DFT results

Calculations on AlPdSr2 in R3m, rhombohedral with PET-OMat-S (machine-learned potential) yield an average volume per atom of 34.8 Å³ per atom.
Calculations on Ir2K2SeTe3 in Cm, monoclinic with MACE-MPA-0 (machine-learned potential) yield an average volume per atom of 27.2 Å³ per atom.
Calculations on AlN3Sc2 in P2_1/m, monoclinic with r2SCAN yield an average volume per atom of 10.4 Å³ per atom.
With PBEsol, we obtain for AgCuNi6 in P-1, triclinic (remark: doubtful: it relaxed to a cell whose proportions differ from the given one's by over 8%) an average volume per atom of 11.3 Å³ per atom.
With r2SCAN+D4, we obtain for Ag4CuIn in P3m1, trigonal an average volume per atom of 17.1 Å³ per atom.
In experiments on GaMg2 (P-62c), the volume is 20.15 Å³/atom (diffraction). Calculations on GaMg2 in P6_3/mmc, hexagonal with PET-MAD-S 1.6 (machine-learned potential) yield an average volume per atom of 20.3 Å³ per atom.
With PBEsol, we obtain for Cr2Mn3Ta in Cmmm, orthorhombic an average volume per atom of 11.9 Å³ per atom.
Calculations on AsGa3InSb3 in Cm, monoclinic with r2SCAN yield an average volume per atom of 28.9 Å³ per atom.